{"formula": "SrCuF4", "sg": "Cmc21", "xc": "r2SCAN meta-GGA", "electron density of states mass [m_e]": 12, "effective density of conduction states at 300 K [per cm³]": 1e+21, "distance to the next conduction band of its spin [eV]": 0.00, "hole mass [m_e]": 20, "hole density of states mass [m_e]": 16, "effective density of valence states at 300 K [per cm³]": 1.6e+21}
{"formula": "FeGe2O4", "sg": "Imma", "xc": "r2SCAN+U", "electron density of states mass [m_e]": 1.1, "effective density of conduction states at 300 K [per cm³]": 3.1e+19, "distance to the next conduction band of its spin [eV]": 0.34, "hole mass [m_e]": 2.0, "hole density of states mass [m_e]": 4.1, "effective density of valence states at 300 K [per cm³]": 2.1e+20}
{"formula": "K2Pb3Br8", "sg": "C2/m", "xc": "r2SCAN+rVV10", "electron density of states mass [m_e]": 0.61, "effective density of conduction states at 300 K [per cm³]": 1.2e+19, "distance to the next conduction band [eV]": 0.69, "hole mass [m_e]": 2.7, "hole density of states mass [m_e]": 4.1, "effective density of valence states at 300 K [per cm³]": 2.1e+20}
{"formula": "NaFe4Mo5O20", "sg": "P-1", "xc": "r2SCAN+U", "electron density of states mass [m_e]": 9.7, "effective density of conduction states at 300 K [per cm³]": 7.5e+20, "distance to the next conduction band of its spin [eV]": 0.00, "hole density of states mass [m_e]": 8.2, "effective density of valence states at 300 K [per cm³]": 5.9e+20, "distance to the next valence band of its spin [eV]": 0.07}
{"formula": "kieserite-type ZnSeO4·H2O", "xc": "r2SCAN meta-GGA", "electron density of states mass [m_e]": 0.48, "effective density of conduction states at 300 K [per cm³]": 8.3e+18, "distance to the next conduction band [eV]": 1.48, "hole mass [m_e]": 2.9, "hole density of states mass [m_e]": 4.9, "effective density of valence states at 300 K [per cm³]": 2.8e+20}
{"formula": "silicon clathrate V", "xc": "r2SCAN meta-GGA", "electron density of states mass [m_e]": 1.7, "effective density of conduction states at 300 K [per cm³]": 5.6e+19, "distance to the next conduction band [eV]": 0.00, "hole mass [m_e]": 1.2, "hole density of states mass [m_e]": 2.3, "effective density of valence states at 300 K [per cm³]": 8.5e+19, "experiment": "Si (Fd-3m): hole mass 0.54 m_e"}
{"formula": "K5AmO6", "sg": "C2/m", "xc": "r2SCAN meta-GGA", "electron density of states mass [m_e]": 17, "effective density of conduction states at 300 K [per cm³]": 1.8e+21, "distance to the next conduction band of its spin [eV]": 0.00, "distance to the conduction bottom of the other spin [eV]": 0.93, "hole mass [m_e]": 10, "hole density of states mass [m_e]": 6.9}
{"formula": "PbFeGe3O7(OH)2·H2O", "sg": "P21/m", "xc": "r2SCAN+U", "electron density of states mass [m_e]": 0.97, "effective density of conduction states at 300 K [per cm³]": 2.4e+19, "distance to the next conduction band of its spin [eV]": 0.00, "hole density of states mass [m_e]": 30, "effective density of valence states at 300 K [per cm³]": 4e+21, "distance to the next valence band of its spin [eV]": 0.00}
{"formula": "germanium monosulfide", "sg": "P2_12_12_1", "xc": "r2SCAN meta-GGA", "electron density of states mass [m_e]": 0.71, "effective density of conduction states at 300 K [per cm³]": 1.5e+19, "distance to the next conduction band [eV]": 0.00, "hole mass [m_e]": 0.99, "hole density of states mass [m_e]": 1.6, "effective density of valence states at 300 K [per cm³]": 5.1e+19, "experiment": "GeS (orthorhombic layered, Pnma): hole mass 2.44 m_e (along c, 77 K, ARPES)"}
{"formula": "lithium magnesium alanate", "sg": "P2_1/c", "xc": "r2SCAN meta-GGA", "electron density of states mass [m_e]": 2.5, "effective density of conduction states at 300 K [per cm³]": 9.7e+19, "distance to the next conduction band [eV]": 0.00, "hole mass [m_e]": 5.6, "hole density of states mass [m_e]": 9.0, "effective density of valence states at 300 K [per cm³]": 6.8e+20}
{"formula": "Cs2ZnF4", "sg": "I4/mmm", "xc": "r2SCAN meta-GGA", "electron density of states mass [m_e]": 0.47, "effective density of conduction states at 300 K [per cm³]": 8e+18, "distance to the next conduction band [eV]": 1.40, "hole mass [m_e]": 4.0, "hole density of states mass [m_e]": 19, "effective density of valence states at 300 K [per cm³]": 2.1e+21}
{"formula": "Na2Sr3CeO6", "sg": "C2/m", "xc": "r2SCAN meta-GGA", "electron density of states mass [m_e]": 38, "effective density of conduction states at 300 K [per cm³]": 5.8e+21, "distance to the next conduction band [eV]": 0.23, "hole mass [m_e]": 2.6, "hole density of states mass [m_e]": 7.6, "effective density of valence states at 300 K [per cm³]": 5.3e+20}
{"formula": "CuGaCl4", "sg": "P-42c", "xc": "r2SCAN meta-GGA", "electron density of states mass [m_e]": 0.51, "effective density of conduction states at 300 K [per cm³]": 9.3e+18, "distance to the next conduction band [eV]": 0.79, "hole mass [m_e]": 16, "hole density of states mass [m_e]": 9.8, "effective density of valence states at 300 K [per cm³]": 7.7e+20}
{"formula": "Fr2NaGaF6", "sg": "R-3m", "xc": "r2SCAN meta-GGA", "electron density of states mass [m_e]": 0.42, "effective density of conduction states at 300 K [per cm³]": 6.8e+18, "distance to the next conduction band [eV]": 1.68, "hole mass [m_e]": 11, "hole density of states mass [m_e]": 17, "effective density of valence states at 300 K [per cm³]": 1.7e+21}
{"formula": "Fr2KMnF6", "sg": "I4/mmm", "xc": "r2SCAN+U", "electron density of states mass [m_e]": 6.4, "effective density of conduction states at 300 K [per cm³]": 4e+20, "distance to the next conduction band of its spin [eV]": 3.16, "distance to the conduction bottom of the other spin [eV]": 2.08, "hole mass [m_e]": 7.4, "hole density of states mass [m_e]": 12}
{"formula": "Cr6(P3O10)(P2O7)2", "sg": "P2_1/m", "xc": "r2SCAN+U", "electron density of states mass [m_e]": 14, "effective density of conduction states at 300 K [per cm³]": 1.3e+21, "distance to the next conduction band of its spin [eV]": 0.00, "hole density of states mass [m_e]": 14, "effective density of valence states at 300 K [per cm³]": 1.4e+21, "distance to the next valence band of its spin [eV]": 0.00}
{"formula": "C16H13N3O4S2", "sg": "P-1", "xc": "r2SCAN+rVV10", "electron density of states mass [m_e]": 12, "effective density of conduction states at 300 K [per cm³]": 1.1e+21, "distance to the next conduction band [eV]": 0.00, "hole mass [m_e]": 5.9, "hole density of states mass [m_e]": 6.6, "effective density of valence states at 300 K [per cm³]": 4.2e+20}
{"formula": "Ba5P2O2", "sg": "Ima2", "xc": "r2SCAN+rVV10", "electron density of states mass [m_e]": 0.41, "effective density of conduction states at 300 K [per cm³]": 6.6e+18, "distance to the next conduction band [eV]": 0.21, "hole mass [m_e]": 1.8, "hole density of states mass [m_e]": 4.7, "effective density of valence states at 300 K [per cm³]": 2.5e+20}
{"formula": "Na4BaO3", "sg": "Cc", "xc": "r2SCAN meta-GGA", "electron density of states mass [m_e]": 0.41, "effective density of conduction states at 300 K [per cm³]": 6.6e+18, "distance to the next conduction band [eV]": 2.19, "hole mass [m_e]": 5.8, "hole density of states mass [m_e]": 8.5, "effective density of valence states at 300 K [per cm³]": 6.3e+20}
{"formula": "NiSi(BO3)2", "sg": "R-3", "xc": "r2SCAN+U", "electron density of states mass [m_e]": 13, "effective density of conduction states at 300 K [per cm³]": 1.2e+21, "distance to the next conduction band of its spin [eV]": 0.01, "distance to the conduction bottom of the other spin [eV]": 1.98, "hole mass [m_e]": 2.3, "hole density of states mass [m_e]": 6.7}
{"formula": "EuLuAgTe3", "sg": "Cmcm", "xc": "r2SCAN+rVV10", "electron density of states mass [m_e]": 0.71, "effective density of conduction states at 300 K [per cm³]": 1.5e+19, "distance to the next conduction band of its spin [eV]": 0.13, "distance to the conduction bottom of the other spin [eV]": 0.08, "hole mass [m_e]": 24, "hole density of states mass [m_e]": 11}
{"formula": "Ba2ThF8", "sg": "I4/mmm", "xc": "r2SCAN meta-GGA", "electron density of states mass [m_e]": 0.70, "effective density of conduction states at 300 K [per cm³]": 1.5e+19, "distance to the next conduction band [eV]": 0.16, "hole mass [m_e]": 13, "hole density of states mass [m_e]": 8.9, "effective density of valence states at 300 K [per cm³]": 6.7e+20}
{"formula": "CaGeS2", "sg": "P2_1/m", "xc": "r2SCAN+rVV10", "electron density of states mass [m_e]": 3.1, "effective density of conduction states at 300 K [per cm³]": 1.4e+20, "distance to the next conduction band [eV]": 0.04, "hole mass [m_e]": 0.46, "hole density of states mass [m_e]": 1.2, "effective density of valence states at 300 K [per cm³]": 3.2e+19}
{"formula": "Mg6ZnMnO8", "sg": "P4/mmm", "xc": "r2SCAN+U", "electron density of states mass [m_e]": 0.35, "effective density of conduction states at 300 K [per cm³]": 5.2e+18, "distance to the next conduction band of its spin [eV]": 1.92, "hole mass [m_e]": 2.5, "hole density of states mass [m_e]": 7.4, "effective density of valence states at 300 K [per cm³]": 5.1e+20}